## trigonal MgGeN₂ (space group No. 156), (112̄0) facet, film 9.6 angstroms in thickness
PBE0@PBE results
calculated band gap: 2.78 eV
experiment: MgGeN2 (Pna21): band gap = 4.28 eV (film, optical transmittance)

## monoclinic Hf₂ZrTiSi₈ (space group No. 6), neutral Zr-on-Hf antisite defect (site 2 of 2), 24-atom cell, chemical potentials of the pure elements
LDA results
E_f: -0.23 eV

## MgCdSe2 (space group Pmn21), (010) surface, 8.5 Å film
HSE06@PBE results
calculated band gap: 2.98 eV

## monoclinic BiSb₃Se₄Te₂ (space group No. 6), 2D sheet, layer number N = 1
PET-MAD-S 1.6+D3(BJ) (machine-learned potential) results
E_f: -0.18 eV/atom

## trigonal Ta₂WMo₂C₅ (space group No. 156)
GGA-PBEsol results
density of electronic states g(E) within roughly 0.4 eV on either side of the Fermi level: 0.415 states/eV per atom

## wurtzite AlP (space group No. 186), (101̄0) facet, film 16.7 angstroms in thickness
GGA-PBEsol results
remark: doubtful: it includes the strain energy of another functional's geometry
specific surface energy: 0.88 J/m²

## hexagonal MoSeTe (space group No. 186), 2D sheet, 2 ML
rVV10 results
remark: doubtful
electron affinity: 3.71 eV

## rhombohedral GaAl₄As₄Sb (space group No. 160), neutral Ga-on-As antisite defect (site 3 of 4), 40 atoms per supercell
GGA-PBE results
calculated widest band gap in the vicinity of the Fermi level: 0.307 eV
calculated highest occupied to lowest unoccupied eigenvalue gap: 0.000 eV

## C40 NbSi₂, (0001) facet, film 4.4 angstroms in thickness
PW91 results
remark: doubtful: it includes the strain energy of another functional's geometry
specific surface energy: 2.05 J/m²

## ScNbSe2Te2 (space group Pmn21), sheet, 1 layer
PBE+D3(BJ) results
E_f: -0.73 eV/atom

## AlCu (space group P4/mmm), (110) surface, 18.0 Å film
SevenNet-l3i5 (machine-learned potential) results
specific surface energy: 1.19 J/m²

## AlNbO4 (space group Cmmm)
mBJ results
electron effective mass m*: 1.11 m_0

## rhombohedral HgSnCO (space group No. 160), (112̄0) facet, film 3.6 angstroms in thickness
GGA-PBE results
mean nearest-neighbour distance: 2.095 Å
distance between the top and bottom atomic planes of the slab: 2.558 Å
shortest interatomic distance d_min: 2.070 Å

## zinc-blende InBi, Pb incorporated on the In sublattice, 1/16 substitution
RPBE results
density of electronic states g(E) within roughly 0.4 eV on either side of the Fermi level: 0.145 states/eV per atom

## RhCo, thin film exposing the (100) face, thickness ≈ 8 Å, indexed as {0001} in the underlying hexagonal cell, Ru substituted for the outermost Co
GGA-PBEsol results
net magnetic moment μ: 0.43 μ_B/atom

## θ-Al2Cu (space group I4/mcm), (101) surface, 7.5 Å film
optB88-vdW results
density of electronic states g(E) within roughly 0.2 eV on either side of the Fermi level: 0.373 states/eV per atom

## orthorhombic NbW₂ (space group No. 69)
GGA-PBEsol results
calculated band gap: 0.00 eV

## triclinic BiSbSeTe₂ (space group No. 1), neutral vacancy on the Te sublattice (next to 3 Bi and 3 Sb), 30-atom cell, chemical potentials of the pure elements
PBE+D3(BJ) results
E_f: 1.63 eV

## NaAsF6, (001) film, about 8 Å thick (on the ordered crystal's own axes), with H for the outermost F
GGA-PBEsol results
E_vac − E_VBM: 8.13 eV

## monoclinic Si₃Se₂O₄ (space group No. 5), Sb incorporated on the Si sublattice (4-fold site), 1/9 substitution
PET-OMat-S (machine-learned potential) results
energy of substitution: 2.52 eV

## monoclinic TiSiN₂O (space group No. 8)
GGA-PBEsol results
average volume per atom: 13.0 Å³/atom

## monoclinic Al₆As₃PSb₂ (space group No. 5)
PBEsol+D3 results
remark: doubtful: it includes the strain energy of another functional's geometry
Al₃As₂Sb–Al₃P₂Sb mixing energy (I4̄m2 endmembers as reference): 1.595 meV atom⁻¹

## monoclinic Ru₂Sb₂TeS (space group No. 4), (001) facet, film 12.0 angstroms in thickness
GGA-PBEsol results
workfunction: 4.11 eV

## orthorhombic CrSb₂ (space group No. 58), (001) facet, film 4.7 angstroms in thickness
MACE-MPA-0 (machine-learned potential) results
remark: not the ground state
specific surface energy: 0.68 J/m²